DFT results

VCs2OF5 (100) in #107, 6.2 Å film
functional: AM05
surface energy σ: 0.12 J/m2

Au-Cu compound AuCu3 in #139, (100)-oriented surface, 3.7 Å film
functional: r²SCAN
density of states within about 0.2 eV of the Fermi energy: 0.331 states/eV per atom

Ta-Fe-Pd compound TaFePd14 in #123, indium replacing palladium (InPd) (site 4 of 5), 1 in 28
functional: PBEsol+DMFT
maximum PM-phase persistent d-shell moment: 2.959 μB
largest instantaneous d-shell magnetic moment: 3.066 μB

Al3In2P4Sb (11-20) in #160, 6.1 Å film
functional: LDA
electron affinity (EA): 4.89 eV

Cs2ThBr6 in Fm-3m
functional: HSE
mass density: 4.275 g/cm³
avg. NN distance r_NN: 3.106 angstrom
lattice parameter a: 11.49 angstrom
avg. NN distance (Br): 2.833 angstrom

lithium niobite (LiNbO2), gold replacing lithium (AuLi), 1 in 8
functional: MACE-MPA-0 (machine-learned potential)
energy of substitution: 5.75 eV

CaBiS2Br in C2/m, As substituting for S (4-fold site), 1 in 12
functional: r²SCAN
energy of substitution: 2.36 eV

silver tetraiodomercurate in #121, cadmium replacing mercury (CdHg), 1 in 8
functional: RS-DDH
calculated largest gap near E_F: 2.840 eV
calculated energy of the lowest unoccupied state relative to the highest occupied state: 2.840 eV
experiment: Ag2HgI4 (I-4): band gap 2.45 eV (nanostructure, diffuse reflectance)

Co-Cu-Ga compound Co5CuGa4 in #123, (110)-oriented surface, 6.0 Å film
functional: HSE
density of states within about 0.2 eV of the Fermi energy: 0.200 states/eV per atom
spin polarization near E_F: 20.61 %
largest local magnetic moment (spin contribution): 1.823 μB

scandium indium zinc nitride (Sc3InZn2N2) in #38
functional: PET-MAD-S 1.6 (machine-learned potential)
formation energy from the elements: -1.00 eV/atom

Pt4Rb2SeS5 in #8
functional: GGA-PBEsol
volume: 24.4 Å³ per atom

B19 IrW (110), 8.2 Å film
functional: r²SCAN
E_vac − E_F: 4.54 eV

Sr4In2Ga in R-3m, (10-11) surface, 14.3 Å film
functional: BEEF-vdW
density of states within about 0.2 eV of the Fermi energy: 1.026 states/eV per atom

Sr2Pd4CuGa3 in P-4m2
functional: MS-B86bl
formation energy from the elements: -0.63 eV/atom

magnesium zinc oxide (Mg3Zn4O7) in #44, neutral zinc-site vacancy (VZn) (site 1 of 2), 28-atom cell, from the pure elements
functional: MACE-MPA-0 (machine-learned potential)
E_f: 4.78 eV

α-Al2O3 in R-3c, Cu substituting for Al, 1 in 16
functional: PBEsol+U
M_tot per cell: 2 μB
largest local magnetic moment (spin contribution): 0.920 μB

Ag2BaBSe4 (100) in #121, 13.6 Å film
functional: r²SCAN
E_vac − E_F: 5.27 eV

Ba8SiGeBr8 in #2
functional: PET-OMAD-S (machine-learned potential)
S-wave velocity of the polycrystalline material: 1.252 km/s
θ_D^el: 119.1 K

tungsten molybdenum rhenium selenide (WMo2ReSe8) in #6
functional: r2SCAN+D3(BJ)
density of states within about 0.4 eV of the Fermi energy: 0.449 states/eV per atom

Y4InSe3 in I4/mmm, (100) surface, 11.6 Å film
functional: GGA-PBEsol
remark: doubtful
density of states within about 0.2 eV of the Fermi energy: 0.317 states/eV per atom

In5P2As3 (100) in #119, 8.5 Å film
functional: HISS
calculated direct gap E_g,dir: 1.892 eV
experiment: In5P2As3 (alloy, F-43m): band gap 0.79 eV (film, 77 K, photoluminescence)

indium gallium aluminum nitride (InGa3Al3N7) in #8
functional: PET-OMAD-S (machine-learned potential)
volume: 11.5 Å³ per atom

PbAl2ZrO6 in P-3m1, (11-20) surface, 3.4 Å film
functional: GGA-PBEsol
electron affinity (EA): 2.68 eV

RbAgH2Br4 in I222, (010) surface, 12.1 Å film
functional: TPSS
electron affinity (EA): 2.57 eV

molybdenum tungsten oxide (MoW2O8) in #38, niobium replacing tungsten (NbW) (7-fold site), 1 in 6
functional: BLYP
density of states within about 0.4 eV of the Fermi energy: 0.246 states/eV per atom

RbIO3 in Pmn21, F substituting for O (2-fold site), 1 in 24
functional: r²SCAN
energy of substitution: -0.66 eV

CsClF2 in #166, iodine replacing chlorine (ICl), 1 in 8
functional: HSE
calculated largest gap near E_F: 4.732 eV
calculated energy of the lowest unoccupied state relative to the highest occupied state: 4.732 eV

Ge2VF8 in #12, neutral lithium interstitial (Li_i), 33-atom cell
functional: HSE06+D3(BJ)
remark: doubtful
calculated largest gap near E_F: 2.115 eV

calcium rhodium arsenide (Ca2Rh2As) in #2, bismuth replacing arsenic (BiAs), 1 in 6
functional: WC
density of states within about 0.4 eV of the Fermi energy: 0.400 states/eV per atom

Cs3BAs2 (110) in #15, 20.2 Å film
functional: LDA
remark: doubtful: it includes the strain energy of another functional's geometry
surface energy σ: 0.25 J/m2

barium aluminum telluride (Ba2AlTe4) in #11, neutral aluminum-site vacancy (VAl), 28-atom cell, from the pure elements
functional: AM05
remark: doubtful: it includes the strain energy of another functional's geometry
E_f: 3.31 eV

titanium tantalum aluminum carbide (Ti2TaAlC2) in #164, nitrogen replacing carbon (NC) (next to 3 Ta and 3 Ti), 1 in 16
functional: SOGGA11
density of states within about 0.4 eV of the Fermi energy: 0.354 states/eV per atom